First-principles data

## WNbO<sub>4</sub> (tungsten niobium oxide) [P-42<sub>1</sub>m]
PET-OMat-S (machine-learned potential) results
remark: doubtful: it relaxed to a cell whose proportions differ from the given one's by over 8%; without LO-TO splitting
highest phonon wavenumber at q = 0 (without LO–TO splitting): 738 1/cm

## SrSc<sub>2</sub>NbO<sub>6</sub> (strontium scandium niobium oxide) [R32]
PBEsol results
density of electronic states g(E) within roughly 0.2 eV on either side of the Fermi level: 0.473 states/eV per atom

## Pt2Ni2GeSi3 [P4mm], -2% biaxial strain in the (001) plane
PET-OMat-S (machine-learned potential) results
strain energy: 6.817 meV atom⁻¹
⟨σ<sub>∥</sub>⟩ (tension positive): -3.966 GPa

## hexagonal close-packed Li
MEAM (force field) results
average volume per atom: 21.3 Å^3/atom
expt.: volume = 21.34 Å³/atom (78 K, diffraction)

## Sr<sub>2</sub>ZrTiO<sub>6</sub> (strontium zirconium titanium oxide) [I4/m]
SevenNet-l3i5 (machine-learned potential) results
average volume per atom: 13.3 Å^3/atom

## Ti [Fm-3m]
SCAN results
bulk elastic modulus: 124 GPa
expt.: Ti (α (hcp), P63/mmc): bulk modulus = 108.4 GPa (293 K)

## hexagonal Laves phase CaMg<sub>2</sub>
r²SCAN results
density of electronic states g(E) within roughly 0.4 eV on either side of the Fermi level: 0.611 states/eV per atom

## GaN (gallium nitride)
PET-OMat-S (machine-learned potential) results
remark: without LO-TO splitting
highest phonon wavenumber at q = 0 (without LO–TO splitting): 670 1/cm
expt.: highest zone-centre phonon = 692 cm⁻¹ (300 K, inelastic x-ray scattering)

## Pb2SiGe3 [P3m1], +3% biaxial strain in the (0001) plane
revPBE results
density of electronic states g(E) within roughly 0.2 eV on either side of the Fermi level: 0.178 states/eV per atom

## Sr<sub>3</sub>RuCoO<sub>7</sub> (strontium ruthenium cobalt oxide) [I4mm]
PBE+U results
a-axis lattice constant: 3.885 Å
c lattice constant: 21.47 Å

## gamma-Li<sub>3</sub>AsO<sub>4</sub>, +1.5% biaxial strain in the (001) plane
PBE results
remark: doubtful
directionally averaged hole effective mass (harmonic mean): 4.591 m0

## TaSi5Ge6 [P-4m2]
vdW-DF results
average volume per atom: 24.0 Å^3/atom

## ordered NiGe<sub>0.5</sub>Si<sub>0.5</sub> [Pmn2<sub>1</sub>], -2% biaxial strain in the (001) plane
LDA results
density of electronic states g(E) within roughly 0.2 eV on either side of the Fermi level: 0.310 states/eV per atom

## Ti2TaAl3 [P4/mmm]
SevenNet-l3i5 (machine-learned potential) results
E<sub>form</sub>: -0.36 eV atom⁻¹

## NaCl-type LiH
PBEsol results
ρ: 0.842 g/cm^3
mean distance to the closest neighbouring atom: 1.986 Å
a-axis lattice constant: 3.973 Å
avg. NN distance at the H site (6 neighbors): 1.986 Å
expt.: density = 0.77 g/cm³ (rock-salt), a = 4.08 Å (NaCl type, 298 K)

## ordered Sn<sub>0.375</sub>Si<sub>0.625</sub> [Cm], -2.4% uniaxial strain along [100]
LDA results
longest Sn–X distance (X = first-shell neighbor): 2.712 Å
⟨ε<sub>⊥</sub>⟩: 0.528 %

## YFe<sub>2</sub>Si<sub>2</sub> (yttrium iron silicide) [I4/mmm]
PBEsol results
ρ: 5.891 g/cm^3
mean distance to the closest neighbouring atom: 2.402 Å
a-axis lattice constant: 3.915 Å
c lattice constant: 9.445 Å
avg. NN distance at the Fe site (4 neighbors): 2.242 Å
expt.: a = 3.923, c = 9.951 Å (powder X-ray diffraction)

## GeS, 2D sheet, -1.5% biaxial strain in its plane
PBE results
E<sub>vac</sub> − E<sub>VBM</sub>: 4.87 eV

## Bi<sub>2</sub>TeI [R-3m], +1.5% biaxial strain in the (0001) plane
CHGNet 0.3.0+D3(BJ) (machine-learned potential) results
average volume per atom: 36.1 Å^3/atom

## Li<sub>2</sub>MnFeO<sub>4</sub> (lithium manganese iron oxide) [P2], -0.75% uniaxial strain along [010]
PBEsol results
a-axis lattice constant: 2.863 Å
unit-cell parameter b: 5.858 Å
ρ: 4.536 g/cm^3
mean distance to the closest neighbouring atom: 1.971 Å
shortest center-to-vertex distance in the Fe coordination polyhedron: 1.903 Å
⟨ε<sub>⊥</sub>⟩: 0.222 %

## rock salt SrTe, +1.5% biaxial strain in the (001) plane
GW (G₀W₀@PBE) results
computed E<sub>g</sub>^dir: 3.702 eV
expt.: unstrained SrTe (Fm-3m): smallest direct gap = 3.6 eV (optical spectroscopy)

## RuPtO<sub>4</sub> (ruthenium platinum oxide) [Cmmm]
SevenNet-l3i5 (machine-learned potential) results
softest optical mode frequency at q = 0 (negative if unstable): 123.9 1/cm

## Ba-Hf-Zn compound BaHfZn<sub>2</sub> [P4/mmm], -2% uniaxial strain along [110]
PBEsol results
softest optical mode frequency at q = 0 (negative if unstable): 62.44 1/cm

## Mg-Ag-Sn compound MgAg<sub>4</sub>Sn [F-43m], on the lattice of MgCu4Sn
r²SCAN results
computed band gap: 0.00 eV

## C15 ZrCo<sub>2</sub>
PET-OMat-S (machine-learned potential) results
E<sub>form</sub>: -0.33 eV atom⁻¹
expt.: formation enthalpy = -107 kJ/mol (298 K, direct synthesis calorimetry)

## TaMoSe<sub>4</sub> (tantalum molybdenum selenide) [P-6m2], +2% biaxial strain in the (0001) plane
LDA results
computed band gap: 0.00 eV

## AuCdSi (gold cadmium silicide) [Fmmm]
AM05 results
density of electronic states g(E) within roughly 0.2 eV on either side of the Fermi level: 0.368 states/eV per atom

## In<sub>5</sub>GaP<sub>6</sub> (indium gallium phosphide) [Pm], -4.5% uniaxial strain along [010]
PET-OMat-S+D3(BJ) (machine-learned potential) results
average volume per atom: 24.1 Å^3/atom

## MgAg [R-3m]
SevenNet-l3i5 (machine-learned potential) results
average volume per atom: 19.0 Å^3/atom
expt.: MgAg (Pm-3m): volume = 18.16 Å³/atom (diffraction)

## CoNiSi4 [R-3m], +0.75% uniaxial strain along [11-20]
GFN1-xTB (tight binding) results
strain energy: 0.244 meV atom⁻¹
uniaxial stress σ (positive in tension): 0.697 GPa

## InGaO<sub>3</sub> (indium gallium oxide) [R3c]
PW91 results
directionally averaged hole effective mass (harmonic mean): 1.552 m0

## ordered Si<sub>0.5</sub>Sn<sub>0.5</sub> [I-4m2]
RPBE results
remark: doubtful: it includes the strain energy of another functional's geometry
E<sub>form</sub>: 0.44 eV atom⁻¹